Calculated properties

Q: What does DFT-PBEsol give for ordered Na0.5Li0.5MoO2 (space group C2/m) (+0.8% (100) biaxial strain)?
A: The lattice constant a is 11.06 Å, the lattice constant b is 2.833 Å, the lattice constant c is 5.111 Å, the density is 5.981 g/cm³, the mean distance to the nearest neighbour is 2.094 Å and the shortest distance from O to its first shell of neighbours is 2.048 Å.

Q: What does DFT-r2SCAN give for VSnS4 (space group P2/m) (remark: not the ground state; doubtful: it includes the strain energy of another functional's geometry)?
A: The formation energy is -0.67 eV per atom.

Task: estimate the DFT-PBEsol result for ordered CoGe0.25Si0.75 (space group R3) (+1.5% [0001] uniaxial strain, lateral dimensions fixed).
Answer: energy relative to the unstrained cell 2.678 meV/atom and uniaxial stress, positive in tension 5.442 GPa

Q: What does DFT-r2SCAN give for cubic Laves phase Au2Na?
A: The volume is 20.2 Å³ per atom.
Experiment gives it a volume of 20.16 Å³/atom (diffraction).

Task: estimate the PBE+D3(BJ) result for AlB3N4 (space group P-6m2) (P = 1.5 GPa) (remark: doubtful).
Answer: lattice constant c 12.85 Å and change in volume -4.478 %

Q: What does DFT-r2SCAN give for ZrS2 (space group P42/nmc) (remark: doubtful)?
A: The mean electronic relative permittivity is 11.51 and the long-wavelength refractive index (mean over directions) is 3.393.
Experiment gives ZrS2 (P-3m1) an electronic permittivity of 9.23 (in the basal plane, infrared reflectivity) and a refractive index of 3.14 (at 589 nm, middle principal value).

Q: What does r2SCAN+D3(BJ) give for Au2In3Sb (space group R3m) (remark: doubtful: it includes the strain energy of another functional's geometry)?
A: The formation energy is -0.20 eV per atom.

Q: What does PET-MAD-S 1.6 (machine-learned potential) give for ordered Ba0.5Sr0.5Hf0.5Zr0.5O3 (space group R-3m) (uniaxially strained by +2% along [1-100])?
A: The energy relative to the unstrained cell is 4.023 meV/atom and the uniaxial stress, positive in tension is 4.479 GPa.

Q: What does DFT-PBE give for Cr2OSe (space group P-4m2) (collinear AFM, moments changing sign from one (110) plane to the next)?
A: The net magnetic moment is 0.00 μB per atom.

Q: What does GFN1-xTB (tight binding) give for ordered Si0.5Sn0.5 (space group P3m1) (-1.5% (0001) biaxial strain)?
A: The energy relative to the unstrained cell is 3.687 meV/atom and the mean in-plane stress, positive in tension is -1.568 GPa.

Q: What does DFT-r2SCAN give for Pb2ZrSnO6 (space group Amm2) ((100) biaxial strain, ε∥ = -3%, ε⊥ = 0) (remark: doubtful)?
A: The energy relative to the unstrained cell is 30.68 meV/atom.

Q: What does PBE+U give for ordered GdGa0.5Al2.5 (space group Cmcm)?
A: The volume is 20.6 Å³ per atom.

Q: What does DFT-PBE give for ordered In0.5Al0.5As0.5P0.5 (space group Pmm2) (uniaxially strained by -1% along [100])?
A: The calculated smallest direct gap is 0.849 eV.

Task: estimate the Stillinger-Weber (force field) result for Cd4Hg2SeTe5 (space group P3m1).
Answer: lowest optical phonon at the zone centre (negative if imaginary) 22.96 cm⁻¹

Task: estimate the DFT-PBE result for InAlS3 (space group P6_3/mmc).
Answer: calculated smallest direct gap 1.244 eV

Task: estimate the DFT-PBE result for ordered Ta0.5Nb0.5Co2 (space group P-3m1) (-2% (0001) biaxial strain).
Answer: density of states within about 0.4 eV of the Fermi level 1.489 states/eV per atom, largest spin moment on one atom 0.000 μB, mean in-plane stress, positive in tension -8.508 GPa and spin polarisation near the Fermi level -0.48 %

Task: estimate the DFT-PBEsol result for xifengite (Fe5Si3) (-3.6% (0001) biaxial strain).
Answer: calculated band gap 0.00 eV
Experiment gives unstrained Fe5Si3 (P63/mcm) a band gap of 0 eV (metallic, no gap).

Q: What does DFT-r2SCAN give for B2 RuAl ((001) biaxial strain, ε∥ = +2.4%, ε⊥ = 0)?
A: The density of states within about 0.2 eV of the Fermi level is 0.803 states/eV per atom, the mean Fermi velocity is 5.508 10⁵ m/s, the energy relative to the unstrained cell is 22.39 meV/atom and the mean in-plane stress, positive in tension is 10.81 GPa.

Task: estimate the DFT-PBEsol result for Rb2SbBr6 (space group Fm-3m) (-1% (001) biaxial strain).
Answer: volume 32.9 Å³ per atom
In experiments on unstrained Rb2SbBr6 (I41/amd), the volume is 34.54 Å³/atom (diffraction).

Task: estimate the AM05 result for Li2NbBiS6 (space group R-3).
Answer: calculated band gap 0.00 eV

Q: What does DFT (LDA) give for Mo2Co (space group Fm-3m) (P = 1.5 GPa)?
A: The lattice constant a is 5.622 Å, the density is 9.377 g/cm³, the mean distance to the nearest neighbour is 2.434 Å, the shortest distance from Mo to its first shell of neighbours is 2.434 Å, the longest distance from Mo to its first shell of neighbours is 2.434 Å and the change in volume is -0.610 %.

Q: What does DFT-PBEsol give for LiYSi2O6 (space group P4/mmm) (P = 4 GPa)?
A: The calculated band gap is 4.37 eV.

Q: What does DFT (LDA) give for SbVSe4 (space group P-6m2)?
A: The net magnetic moment is 0.14 μB per atom.

Task: estimate the DFT-PBEsol result for Cr4ZnGeC2 (space group P-6m2).
Answer: volume 10.8 Å³ per atom

Q: What does optB88-vdW give for GeC3O8 (space group C2)?
A: The hole mass (harmonic mean over directions) is 2.069 m_e.

Task: estimate the DFT-PBEsol result for GeZr4O10 (space group I4/mmm) (P = 16 GPa).
Answer: lattice constant a 3.481 Å, lattice constant c 24.67 Å, density 6.637 g/cm³, mean distance to the nearest neighbour 2.125 Å, shortest distance from O to its first shell of neighbours 2.091 Å and longest distance from O to its first shell of neighbours 2.510 Å

Q: What does DFT (LDA) give for ordered Sn0.125Si0.875 (space group P-43m) (+1% (001) biaxial strain)?
A: The volume is 21.6 Å³ per atom.

Q: What does DFT-PBE give for Y2Sc4AlN7 (space group Imm2)?
A: The volume is 12.1 Å³ per atom.

Q: What does HSE06@PBE give for ordered Sn0.2Si0.8C (space group P3m1)?
A: The calculated band gap is 1.72 eV.

Task: estimate the DFT-HSE06 result for ordered AlP0.5As0.5 (space group P-4m2) (lattice fixed to that of Ga2PAs).
Answer: calculated band gap 2.12 eV

Task: estimate the MACE-MPA-0 (machine-learned potential) result for tetragonal ZrO2 (uniaxially strained by -1.2% along [001]).
Answer: volume 11.7 Å³ per atom
As measured, unstrained ZrO2 (P42/nmc) has a volume of 11.13 Å³/atom (diffraction).

Q: What does RPBE give for BaCaTi2O6 (space group P4/mmm) (+3.6% shear strain between [110] and [001]) (remark: doubtful)?
A: The hole mass (harmonic mean over directions) is 1.206 m_e.